First-principles data

compound  space group  case  functional  remark  result  lab value
cubic NbC  -  -  GGA-PBE  -  a 4.485 Å  a = 4.47 Å (face centered cubic)
CePO4  P21/c, monoclinic  -  BLYP  -  modulus of elasticity in shear (isotropic) 44.9 GPa; Young's modulus (isotropic average) 117 GPa; polycrystalline Poisson's ratio ν 0.300; C11 209 GPa; C12 66.7 GPa; C13 67.1 GPa  shear modulus = 58 GPa (polycrystal), Young's modulus = 150 GPa (polycrystal)
BiPS4  Ibca, orthorhombic  after r2SCAN+rVV10 structural relaxation  G0W0@PBE  -  computed bandgap 2.34 eV  -
Ga2SrS4  Fddd, orthorhombic  geometry: r2SCAN  r2SCAN with independent particles and HSE06's gap, where absorption reaches 1 per μm  -  computed optical gap 4.42 eV  band gap = 4.4 eV (orthorhombic)
thenardite-type Ag2SO4  -  -  vdW-DF2  -  ΔHf -0.93 eV atom⁻¹  formation enthalpy = -170.5 kcal/mol (II, 298 K)
euclase (BeAlSiO5H)  -  -  r²SCAN  -  static relative permittivity 6.5  static permittivity = 6.64 (a mean over directions, by parallel-plate capacitance, on a single crystal)
CsCl-type AlNi  -  geometry: r2SCAN  RPA  -  cohesive energy 4.34 eV atom⁻¹  -
AlB2-type MgB2  P6/mmm  -  LAK  -  C33 284 GPa; C44 80.4 GPa; C66 203 GPa  -
zinc-blende AlP  F-43m  -  r2SCAN+D3  -  highest zone-centre mode frequency (LO/TO splitting included) 507 1/cm; ωLO(Γ) 507 1/cm  zone-centre LO phonon = 62 meV (listed as maximum phonon energy)
Ni3B2O6  Pnnm, orthorhombic  cell and ions relaxed in r2SCAN+U  r2SCAN+U with independent particles and G0W0's gap  -  ε_inf 3.48  -
UB4  P4/mbm  -  r²SCAN  -  atomic volume 10.1 Å³/atom  volume = 9.96 Å³/atom (diffraction)
GdAgGe  P-62m  -  BEEF-vdW  -  ΔHf -0.61 eV atom⁻¹  -
BaLiB9O15  R-3c, rhombohedral  -  RPBE  -  ΔHf -2.42 eV atom⁻¹  -
double perovskite WNiBa2O6  -  -  r2SCAN+U  -  longitudinal sound velocity 5.66 km s⁻¹; shear wave velocity 3.16 km s⁻¹; Debye temperature 441 K  -
fcc Rh  -  -  r²SCAN  -  cohesive energy 5.44 eV atom⁻¹  cohesive energy = 5.76 eV per atom (heat of sublimation)
Pb2RbBr5  I4/mcm, tetragonal  after r2SCAN+rVV10 structural relaxation  r2SCAN+rVV10 with independent particles and HSE06's gap, where absorption reaches 1 per μm  by direct transitions alone, 0.30 eV above the indirect gap  computed optical gap 4.12 eV  optical gap = 3.47 eV (polarized optical absorption edge)